Calculations on Mg$_6$Zr$_2$NbPb$_3$ (C2/m) with r2SCAN yield a mean distance from the Zr site to its 12 nearest neighbours of 3.128 Å. Experiment gives unstrained BaSi2 (P-3m1) a volume of 25.20 Å³/atom (diffraction). With r²SCAN+D3(BJ), we obtain for trigonal BaSi$_2$ (P-3m1) ((0001)-plane biaxial strain: +0.75%) a volume of 25.5 Å³ per atom. Calculations on CrFe$_4$Pt (F-43m) with r2SCAN yield a density of states within about 0.2 eV of the Fermi level of 0.671 states/eV per atom, a spin polarisation near the Fermi level of -30.87 % and a largest spin moment on one atom of 3.437 μB. As measured, Ga0.6In0.4P (alloy, F-43m) has a band gap of 1.85 eV (approximate, 30-35 nm film made by In ion implantation into GaP(111) and annealing). With r2SCAN, we obtain for In2Ga3P5 (I-4m2) a theoretical smallest direct gap of 1.501 eV. With HSE06+D3(BJ), we obtain for TiPt$_2$Se$_6$ (P-3m1) (at p = 2 GPa) a volume of 19.3 Å³ per atom. With evGW0@PBEsol, we obtain for Hf$_2$TiGeO$_8$ (C222) (using the Hf$_2$SnGeO$_8$ cell parameters) a theoretical band gap of 5.37 eV. With r2SCAN, we obtain for Zn2AsBr (I-42d) a theoretical smallest direct gap of 1.789 eV. With optPBE-vdW, we obtain for LiThNSe (R-3m) an energy of formation of -1.80 eV per atom. With LDA (VWN), we obtain for Mo3Co (Pm-3n) (remark: doubtful) a net moment of 0.26 μB per atom. With r2SCAN, we obtain for NbWTiO$_9$ (P3m1) (remark: doubtful) a mean distance to the nearest neighbour of 1.877 Å, a lattice constant c of 6.747 Å and a mean distance from the Ti site to its 6 nearest neighbours of 1.929 Å. With GAM, we obtain for Be$_2$STe (I-42d) ((001)-plane biaxial strain: +3.6%) a lowest optical phonon at the zone centre (negative if imaginary) of 121.2 cm⁻¹, a mean electronic relative permittivity of 6.427, a long-wavelength refractive index (mean over directions) of 2.535 and a birefringence (extraordinary less ordinary index) of -0.051. With SCAN+rVV10, we obtain for NbBS (R-3m) an energy of formation of -1.05 eV per atom. With mTASK, we obtain for GeSiC$_2$ (P-6m2) (at p = 4.5 GPa) a theoretical band gap of 2.07 eV. With r²SCAN+SOC, we obtain for LaLuPt$_2$ (Amm2) an energy of formation of -1.25 eV per atom. Calculations on InAl3P2Sb2 (Cm) (+2.25% shear strain between [010] and [001]) with SevenNet-0 (machine-learned potential) yield an energy relative to the unstrained cell of 0.702 meV/atom and a shear stress of 0.369 GPa. Calculations on KMgBiCl$_6$ (P312) with r2SCAN yield a static permittivity of 7.6. With PBEsol, we obtain for PdSi$_2$ (Pnnm) a bulk modulus of 146 GPa. When SnSe2 (P-3m1) is measured, the refractive index is 3.26 (in the basal plane). Calculations on SnSe2 (P63/mmc) with r2SCAN yield a reflectance at 589 nm of 35.60 %, a refractive index at 589 nm of 2.735, a refractive index at 193 nm of 1.161 and an extinction coefficient at 193 nm of 2.820. Calculations on Al$_3$BAs$_3$Sb (P3m1) with r²SCAN+SOC yield an energy of formation of -0.16 eV per atom. With LDA, we obtain for In$_2$BiSbS$_4$ (P2/m) (remark: without LO-TO splitting) a top optical phonon of 214 cm⁻¹. In the lab, MgGeO3 (R-3) shows a volume of 9.67 Å³/atom (diffraction). With rigid-ion Morse (force field), we obtain for ilmenite-type MgGeO$_3$ (R-3) a volume of 9.9 Å³ per atom. With r²SCAN+D4, we obtain for BeZn3TeS3 (R3m) a volume of 20.0 Å³ per atom. With MS-PBEl, we obtain for TlAlPAs (R3m) a theoretical smallest direct gap of 0.221 eV. Calculations on MoPt (P2$_1$/m) with HSE12s+SOC yield a density of states within about 0.2 eV of the Fermi level of 0.642 states/eV per atom.